Computed values

1. Zr-Cd compound ZrCd3 (Pm-3m, no. 221): PBE density of states within about 0.2 eV of the Fermi level 0.826 states/eV per atom, mean Fermi velocity 3.896 10⁵ m/s
2. wurtzite CuCl (P63mc): GFN1-xTB (tight binding) calculated smallest direct gap 1.786 eV; vs experiment: CuCl (F-43m): band gap = 3.3 eV (approximate)
3. Ag-Cu compound AgCu4 (C2/m, no. 12), +1% (100) biaxial strain: MACE-MPA-0 (machine-learned potential) energy relative to the unstrained cell 0.711 meV/atom, mean in-plane stress, positive in tension 0.742 GPa
4. Rh-Cu compound RhCu (Cmmm, no. 65), 3 GPa: PET-MAD-S 1.6 (machine-learned potential) volume 13 Å³/atom
5. Nb2Ta2AsP3 (Pmm2, no. 25), under uniaxial strain of +2.4% in the [100] direction: PBEsol volume 16 Å³/atom
6. Co2AgAu (P-6m2), +0.75% uniaxial strain along [1-100]: PBEsol mean transverse strain -0.276 %
7. Cu-Ni-Sn compound Cu5NiSn2 (Pmm2, no. 25), [001] axis strained by +2.4%, remaining dimensions unchanged: LDA density of states within about 0.2 eV of the Fermi level 0.339 states/eV per atom, uniaxial stress, positive in tension 3.579 GPa
8. SnPb3Se4 (tin lead selenide) (Cmmm, no. 65), -0.75% (001) biaxial strain: PBE lattice constant a 8.665 Å, lattice constant b 12.24 Å, lattice constant c 4.386 Å, density 7.541 g/cm³, mean distance to the nearest neighbour 3.049 Å, shortest distance from Se to its first shell of neighbours 3.025 Å
9. nickeline (NiAs), -2.4% (0001) biaxial strain: LDA lowest optical phonon at the zone centre (negative if imaginary) 150.1 cm⁻¹
10. SrCaSn2O6 (Pmma), Pmma order with 67% unlike pairs: r2SCAN+D3(BJ) (remark: doubtful) hole mass (harmonic mean over directions) 1.879 m_e
11. B3AsSb2 (I-4m2, no. 119): PBE volume 17 Å³/atom
12. Ni3Si (nickel silicide) (Pm-3m, no. 221), 2.5 GPa: PBEsol volume 10 Å³/atom
13. ordered Ga1.5Al0.5S3 (R3, no. 146): PBEsol density 4.013 g/cm³, mean distance to the nearest neighbour 2.378 Å, lattice constant a 6.100 Å, lattice constant c 16.50 Å, mean distance from the S site to its 4 nearest neighbours 2.444 Å
14. PbGe4S5 (I4/mmm, no. 139), at the lattice parameters of PbSn4S5: PBEsol mean distance to the nearest neighbour 2.505 Å, mean distance from the Ge site to its 6 nearest neighbours 2.872 Å
15. CuSbTe2 (R3m, no. 160): LDA formation energy 0.1 eV/atom
16. GeSb2Te4, sheet: SevenNet-0 (machine-learned potential) lowest optical phonon at the zone centre (negative if imaginary) 26.48 cm⁻¹
17. δ-HAlO2 (Pmn21, no. 31): PBE0 calculated smallest direct gap 8.564 eV
18. Co2Pd4Ge2Si (Pm): PBE net magnetic moment 0.2 μB/atom
19. Ni2InSb (nickel indium antimonide) (P21, no. 4): LDA (VWN) density of states within about 0.2 eV of the Fermi level 0.496 states/eV per atom
20. B1 PbSe, 4 GPa: LDA (remark: doubtful: the gap is so narrow that the bands may be crossed or inverted) calculated smallest direct gap 0.053 eV; vs experiment: PbSe (rocksalt, Fm-3m) at ambient pressure: smallest direct gap = 0.29 eV (300 K, direct)
21. TlReS4 (thallium rhenium sulfide) (I41/amd, no. 141): PBEsol (remark: doubtful: it includes the strain energy of another functional's geometry) formation energy -0.1 eV/atom
22. ordered Ta0.75Nb0.25C (C2/m, no. 12), under biaxial strain of +3% in the (001) plane, other dimensions fixed: r²SCAN density of states within about 0.2 eV of the Fermi level 0.348 states/eV per atom, energy relative to the unstrained cell 46.82 meV/atom, mean in-plane stress, positive in tension 20.91 GPa
23. Sc-Cr-In compound Sc5Cr2In4 (Pbam, no. 55): PBE net magnetic moment 0.6 μB/atom
24. rock-salt ScN (Fm-3m): LDA density of states within about 0.2 eV of the Fermi level 0.034 states/eV per atom, shear modulus (Hill average) 176.6 GPa, Young's modulus (Hill average) 421.5 GPa, elastic constant C11 466.9 GPa, elastic constant C12 110.2 GPa, elastic constant C44 175.5 GPa
25. ordered Mg0.5Zn0.5Se (R-3m, no. 166), 1 GPa: PBE volume 20 Å³/atom
26. CsFeBr4 (P4/mmm): HSE06 calculated band gap 1.7 eV
27. Zr2SnO3 (zirconium tin oxide) (P-6m2, no. 187), at the lattice parameters of Zr2GeO3: PBEsol mean distance to the nearest neighbour 2.285 Å, mean distance from the Sn site to its 14 nearest neighbours 3.000 Å
28. ZnO (P42/mnm): r2SCAN+rVV10 volume 12 Å³/atom; vs experiment: ZnO (P63mc): volume = 11.90 Å³/atom (298 K, diffraction)
29. TaWGe (tantalum tungsten germanide) (P3m1, no. 156): LAK formation energy 0.4 eV/atom
30. Si: r²SCAN (remark: without LO-TO splitting) highest zone-center phonon frequency 516 cm-1; vs experiment: highest zone-centre phonon = 521 cm⁻¹ (at room temperature, by Raman spectroscopy)
31. Cd4Zn2S3Se3 (P3m1): PBEsol calculated band gap 0.7 eV
32. Sc3Ge2N3O4 (I-4m2), on the lattice of Sc3Si2N3O4: SCAN calculated smallest direct gap 2.544 eV